Computed values

Within LAK, NdO6PbTaZn (space group F-43m, cubic) is found to have a magnetization M of 0.32 Bohr magnetons per atom.
Within LDA, ordered PbS0.5Se0.5 (space group R-3m, rhombohedral) is found to have a heat of formation of -0.59 eV/atom.
Within PBE+D3(BJ), 2H-stannic sulfide (+4.5% shear deformation between [11-20] and [1-100]) is found to have a strain energy Es of 6.633 meV atom⁻¹ and a τ_shear of 2.101 GPa.
CuV2O6 (space group P-1) (+1.5% biaxial strain in the (010) plane) was studied in GGA-PBE, where its largest single-site spin moment (m_max) equals 0.677 μ_B. As measured, unstrained CuV2O6 (triclinic, P-1) has an ordered moment of 0.7 μB (for Cu, 0 K, powder neutron diffraction with NMR extrapolation).
PtNi3SiGe3 (space group Pm) (on the lattice of CoNi3SiGe3) was studied in optB86b-vdW, where its mean density of states in a window of roughly ±0.2 eV centred on EF equals 0.315 states/eV per atom.
Within revTPSS, cubic lead zirconium oxide is found to have an average volume per atom of 14.5 Å3/atom. In experiments on PbZrO3 (Pbam), the volume is 14.27 Å³/atom (100 K, diffraction).
Al3C5Nb3 (space group P63/mmc, hexagonal) (keeping the Hf3Al3C5 lattice) was studied in GGA-PBEsol, where its mean density of states in a window of roughly ±0.4 eV centred on EF equals 0.331 states/eV per atom.
Within PET-MAD-S 1.6+D3(BJ) (machine-learned potential), AlAs4B3 (space group Imm2, orthorhombic) (remark: doubtful: it relaxed to a cell whose proportions differ from the given one's by over 8%; without LO-TO splitting) is found to have a top zone-centre optical mode of 935 cm^-1.
AsB6P3Sb2 (space group Pm, monoclinic) was studied in SevenNet-0 (machine-learned potential), where its average volume per atom equals 14.3 Å3/atom.
AlInO3 (space group R32, rhombohedral) (uniaxial [0001] strain of +1.5%) was studied in optB88-vdW, where its CBM effective mass equals 0.25 m₀.
Within GFN1-xTB (tight binding), TiO2 (space group P3221) is found to have a lowest zone-center optical phonon frequency (negative if imaginary) of 38.78 cm^-1.
ordered Ga0.25Al0.75N (space group P-43m, cubic) (+1.8% shear deformation between [001] and [110]) was studied in GGA-PBEsol, where its CBM effective mass equals 0.44 m₀.